First-principles data

GW (G₀W₀@r2SCAN) gives Co4Al2O9 (space group No. 165) a calculated band gap of 2.39 eV.
GW (G₀W₀@r2SCAN) predicts that ZnGa2GeP4 (space group I-4) (start: r²SCAN) has a calculated band gap of 1.79 eV.
TASK gives ScBr3 (space group No. 148) a calculated band gap of 3.89 eV. In the lab, it shows an optical gap of 3.5 eV (p to d band edge, approximate, optical absorption).
DD-r2SCANH with spin-orbit coupling predicts that SrCdO2 (space group No. 227) has a calculated band gap of 4.09 eV.
r2SCAN meta-GGA gives YTe2 (space group P4/nmm) a calculated band gap of 0.00 eV.
DD-r2SCANH with spin-orbit coupling gives Ba(IO3)2 (space group Pbcn) a calculated band gap of 5.49 eV.
r2SCAN+rVV10 gives P2S3 (space group No. 14) a calculated band gap of 2.10 eV.
HSE06 hybrid DFT gives zeta-V2O5 (space group No. 12) a calculated band gap of 2.80 eV. In experiments on V2O5 (Pmmn), the band gap is 2.34 eV.
HSE06 hybrid DFT gives wurtz-kesterite Ag2CdSnS4 a calculated band gap of 1.58 eV.
DD-r2SCANH gives TbIn3F6 (space group No. 146) (remark: 4f levels left out) a calculated band gap of 4.04 eV.
r2SCAN+rVV10 gives ZnPdO3 (space group No. 163) a calculated band gap of 1.33 eV.
HSE06 hybrid DFT gives Pd3TeO6 (space group No. 148) a calculated band gap of 0.79 eV.
GW (G₀W₀@r2SCAN) gives keatite SiO2 a calculated band gap of 9.55 eV. Measurements on SiO2 (phase not stated) find a band gap of 9.2 eV.
HSE06 hybrid DFT predicts that CsSiAsTe (space group No. 186) has a calculated band gap of 2.36 eV.
r2SCAN meta-GGA gives Sc2WB6 (space group No. 166) a calculated band gap of 0.00 eV.
HSE06 hybrid DFT gives antifluorite K2O a calculated band gap of 3.15 eV.
HSE06 hybrid DFT gives MoGe2 (space group P6222) a calculated band gap of 0.35 eV. Measurements on MoGe2 (phase not stated) find a band gap of 0 eV (metallic, no gap).
HSE06 hybrid DFT gives Ba6CeO8 (space group No. 225) a calculated band gap of 4.15 eV.
PBE0 predicts that Ca2ZrTiSi2O10 (space group P-1) has a calculated band gap of 5.85 eV.
HSE06 hybrid DFT predicts that Ca2RuC18H18Br6 (space group P-3) has a calculated band gap of 2.16 eV.
HSE06 hybrid DFT gives ilmenite-type CaSnO3 a calculated band gap of 4.79 eV. Experimentally, it has a band gap of 4.4 eV (powder, optical absorption).
DD-r2SCANH with spin-orbit coupling predicts that CuGaTeS (space group No. 9) has a calculated band gap of 1.52 eV.
DD-RSH-CAM gives MgBeO2 (space group No. 122) a calculated band gap of 8.62 eV.
HSE06 hybrid DFT predicts that Tl3AsTe3 (space group P213) has a calculated band gap of 0.89 eV.
HSE06 hybrid DFT gives Ca3Ga4O9 (space group No. 35) a calculated band gap of 4.43 eV.
r2SCANh predicts that Ca2Pb2ZrTi3O12 (space group No. 1) has a calculated band gap of 2.78 eV.
r2SCAN meta-GGA gives MgAs4 (space group No. 92) a calculated band gap of 1.15 eV.
HSE06 hybrid DFT gives GaNb3S6 (space group P6322) a calculated band gap of 0.00 eV.
HSE06 hybrid DFT gives HgCd3GeTe6 (space group No. 4) a calculated band gap of 1.33 eV.
r2SCAN meta-GGA predicts that pyrite-type SiP2 (space group Pa-3) has a calculated band gap of 0.00 eV. In experiments on SiP2 (Pnma), the optical gap is 2.06 eV (5.5 K, A-exciton photoluminescence).
HSE06+D3 predicts that Y2S3 (space group No. 62) has a calculated band gap of 1.27 eV. In the lab, Y2S3 (monoclinic, P21/m) shows a band gap of 2.58 eV.
GW (G₀W₀@HSE06) gives Sn9W4Se4S19 (space group P3) (start: HSE06) a calculated band gap of 1.04 eV.